First-principles data

[DFT-PBE] rock-salt CrN [Fm-3m] (remark: not the ground state): density of states N(E) averaged over approximately EF ± 0.2 eV = 1.154 states/eV per atom, average electron speed at the Fermi level = 2.142 10⁵ m/s, near-EF spin polarization = 73.07 %, polycrystalline shear modulus in the Voigt-Reuss-Hill approximation = 100.9 GPa, Young's modulus (Voigt–Reuss–Hill average) = 259.3 GPa, C11 = 363.3 GPa; vs lab value: Young's modulus = 400 GPa (298 K); CrN (Fm-3m): C11 = 540 GPa (film, X-ray diffraction strain analysis of a polycrystalline coating)
[DFT-r2SCAN] ordered HgSe0.8Te0.2 [I-4m2], -2% [001] uniaxial strain: average transverse strain = 0.850 %
[PBE+D3(BJ)] Zn3In2S6 [P3m1], biaxial ε∥ = +2.4%, (0001) plane (remark: without LO-TO splitting): top zone-centre optical mode = 377 cm⁻¹
[AM05] NaHgCl2 [P4/mmm]: V/N = 25.1 Å^3/atom
[DFT-PBE] AlLuO3 [P3m1]: lowest optical-branch frequency at the BZ center (negative for an imaginary mode) = 116.5 cm⁻¹, average high-frequency dielectric constant = 3.731
[DFT-HSE06] hexagonal tungsten disilicide, biaxial ε∥ = -1%, (11-20) plane: calculated smallest valence-to-conduction band gap at the same k-point = 1.128 eV
[HSEsol] ordered W0.5Mo0.5SSe [P3m1]: calculated bandgap energy = 1.21 eV; vs lab value: W0.5Mo0.5SSe (alloy, P63/mmc): optical gap = 1.74 eV (nanostructure, UV-Vis absorbance)
[revTPSS] Bi2FeAlO6 [R3], biaxial ε∥ = +1.6%, (11-20) plane (remark: doubtful): effective mass of electrons = 5.95 m_0
[DFT-PBE] Nb9Co4Si [I4/mcm]: unit-cell edge length a = 13.17 Å, lattice constant c = 5.032 Å
[DFT-PBEsol] ordered ZnSe0.5Te0.5 [P2], biaxial ε∥ = +1.2%, (100) plane: V/N = 22.9 Å^3/atom
[PBE+D3(BJ)] ordered Bi2Se0.75S0.25 [P3m1]: formation energy from the elements = -0.19 eV atom⁻¹
[PET-OMat-S (machine-learned potential)] MnFe3Co2Ni2 [Fmmm], biaxial ε∥ = -1%, (001) plane: E_strained − E_unstrained = 2.147 meV/atom, avg. in-plane stress (+ = tension) = -3.028 GPa
[DFT-r2SCAN] Li8TiGeO8 [Amm2], on the lattice of Li8SiGeO8: calculated bandgap energy = 5.26 eV
[PET-OMAD-S (machine-learned potential)] tantalum phosphide [I41md], +3.38% [100]/[001] shear strain: E_strained − E_unstrained = 5.782 meV/atom, shearing stress = 3.580 GPa
[BLYP] K2Te3 [Pnma], +1.2% shear strain between [010] and [001]: harmonic average of the effective mass of holes over crystal directions = 1.332 m_0
[MACE-MPA-0 (machine-learned potential)] BaCa2PbS [P4/mmm]: C44 = 7.90 GPa